DFT results

* Fe2Mo3O8 [P63mc]: LDA cell volume per atom 10.4 Å3/atom [measured: volume = 11.20 Å³/atom (diffraction)]
* beta-iron monoboride: optB88-vdW lattice parameter a 5.439 angstrom, b 2.940 angstrom, unit-cell parameter c 3.989 angstrom [measured: a = 5.501, b = 2.948, c = 4.06 Å (powder X-ray diffraction, on the paper's own axes)]
* Ni2HfGa [Fm-3m]: r²SCANh formation energy -0.57 eV per atom
* GdPt2 [Fd-3m]: rev-vdW-DF2 (remark: in its own antiferromagnetic order) net magnetization 0.00 μB per atom [measured: saturation moment per atom = 2.26 μB]
* alpha-chromia: HSEsol calculated direct gap Eg^dir 4.48 eV [measured: Cr2O3 (corundum, R-3c): smallest direct gap = 3.2 eV (film, 300 K, UV-Vis-IR absorption)]
* β-Ti3Au [Pm-3n, no. 223]: r²SCANh spin moment at the Ti site 0.50 μB
* Ni2MnIn [Fm-3m]: PBE0 lattice parameter a 6.112 angstrom [measured: a = 6.071 Å (L2_1, X-ray diffraction)]
* monoclinic Pb3Bi(PO4)3 [Cc, no. 9], r2SCAN-optimized structure: G0W0 from r²SCAN calculated energy gap 6.02 eV